Calculated properties

[vdW-DF-cx] HfRuSi (Pnma), (010) face, film 6.1 angstroms in thickness: density of states N(E) averaged over approximately E_F ± 0.2 eV = 0.632 states/eV per atom
[r²SCAN+SOC] ZrVAg (P4/nmm), (101) face, film 11.8 angstroms in thickness (remark: doubtful: it includes the strain energy of another functional's geometry): E_surf = 1.78 J/m2
[HISS] mercury(II) selenide (HgSe) (Pnma), ultrathin sheet, 2L: CBM effective mass = 0.23 m0
[r²SCAN+SOC] Hg2Zn5S6Se (P1), neutral mercury-site vacancy (VHg) (next to 2 S and 2 Se), 28-atom cell, chemical potentials of the pure elements (remark: doubtful: it includes the strain energy of another functional's geometry): formation energy E_f = 2.21 eV
[r²SCAN+D4] Ca4Bi6O13 (Pm): calculated largest energy gap near the Fermi level = 2.251 eV, calculated energy gap between occupied and unoccupied states = 2.251 eV; vs measured: Ca4Bi6O13 (Amm2): band gap = 2.82 eV (powder, diffuse reflectance)
[r²SCAN+D3(BJ)-ATM] Zr3CuAl3Ge2 (P-62m): density of states N(E) averaged over approximately E_F ± 0.4 eV = 0.327 states/eV per atom
[PBEsol] Lu2ZnO4 (C2/m), substitutional zirconium impurity at the lutetium site (ZrLu) (site 2 of 2), 1 out of 8: substitutional energy = 0.91 eV
[r²SCAN+rVV10] Pd3Cu (Pm-3m): calculated energy gap = 0.00 eV
[LDA] Mn5Fe, film with its surfaces parallel to the (010) planes, approximately 11 Å thick (remark: doubtful): calculated energy gap = 0.00 eV
[N12-SX] Tl2TiO3 (Pnma), (100) face, film 18.9 angstroms in thickness: electron affinity = 2.20 eV
[r2SCAN] Hf2RhAu3 (P4mm), neutral Au vacancy (next to 1 Au, 5 Hf and 4 Rh), 24-atom cell: density of states N(E) averaged over approximately E_F ± 0.4 eV = 0.417 states/eV per atom
[vdW-DF-C09] Sr5Sn2 (C2/c), (001) face, film 4.2 angstroms in thickness (remark: doubtful: it includes the strain energy of another functional's geometry): E_surf = 0.70 J/m2
[r2SCAN] MgCd3S2Se2 (R3m): hole conductivity effective mass (directional harmonic mean) = 0.384 m0
[HISS] MnFe2Ni3 (P4/mmm), substitutional gold impurity at the nickel site (AuNi) (site 4 of 4), dopant: Au, 16.7%: density of states N(E) averaged over approximately E_F ± 0.4 eV = 0.280 states/eV per atom, degree of spin polarisation around E_F = -35.02 %, net spin magnetic moment per cell = 24.28 μ_B, highest spin moment of any atom = 4.112 μ_B
[PBEsol] ScIrCoGa (F-43m), (110) surface, 10.7 Å film: electron work function = 4.24 eV
[HSE06] caesium tribromide (CsBr3) (Pnma), (010) face, film 9.8 angstroms in thickness: calculated minimum direct band gap = 3.430 eV
[PBEsol] A15 triniobium aluminide, substitutional cobalt impurity at the niobium site (CoNb), 1 out of 24: substitutional energy = 0.00 eV
[PBEsol] CaMg14Zr (P-6m2), neutral magnesium-site vacancy (VMg) (next to 1 Ca, 10 Mg and 1 Zr), 32-atom cell, chemical potentials of the pure elements (remark: doubtful): formation energy E_f = 0.64 eV
[SevenNet-0 (machine-learned potential)] La2In (Pnma), (001) face, film 9.8 angstroms in thickness: E_surf = 0.60 J/m2
[HSE06] Y6Al2N (Fm-3m), (111) surface, 5.5 Å film: electron work function = 3.75 eV
[HSE06] SnSbAs2 (R3m), Pb substituting for Sb, 1 in 7 (remark: doubtful: it includes the strain energy of another functional's geometry): substitutional energy = -0.08 eV
[PBEsol] Nb2Ni2GeSi (P4mm), Ti substituting for Nb (next to 4 Ge, 4 Nb, 4 Ni and 1 Si), 1 in 8: substitutional energy = -0.33 eV
[r2SCAN] Ba3SnS4 (Pmm2), neutral S vacancy (next to 6 Ba), 32-atom cell (remark: doubtful: the moment doesn't fit the electron count, so bands are partly filled on this k-mesh): calculated largest energy gap near the Fermi level = 0.755 eV, calculated energy gap between occupied and unoccupied states = 0.000 eV
[WC] CoRhAs2 (P2_1/m): average volume per atom = 14.5 Å³/atom
[r2SCAN] iron diboride (FeB2) (P6_3/mmc), (10-10) face, film 7.2 angstroms in thickness (remark: doubtful): E_surf = 2.22 J/m2
[TASK] RuCo2GeSi2 (P4mm): magnetization M = 0.30 μB/atom
[r2SCAN] Cu2MnSiS4 (I-42m), Ga substituting for Si, 1 in 5: net spin magnetic moment per cell = 24 μ_B, highest spin moment of any atom = 4.349 μ_B
[PBEsol] Pd2CuIn (I4/mmm), (100) face, film 6.1 angstroms in thickness: electron work function = 4.52 eV
[HISS] MgCu2GeSe4 (I-42m), (100) face, film 8.6 angstroms in thickness: calculated energy gap = 1.94 eV
[HSE06] Sc2Zn3Al (P6_3/mmc), (10-10) face, film 9.1 angstroms in thickness: electron work function = 3.49 eV
[r²SCAN+D3(BJ)] In5Al3N8 (Pm), substitutional carbon impurity at the nitrogen site (CN) (site 1 of 6), 1 out of 16: substitutional energy = 3.69 eV
[MACE-MPA-0 (machine-learned potential)] RuRh5Pd2 (I4/mmm), neutral rhodium antisite on the palladium site (RhPd), 32-atom cell, chemical potentials of the pure elements: formation energy E_f = 0.05 eV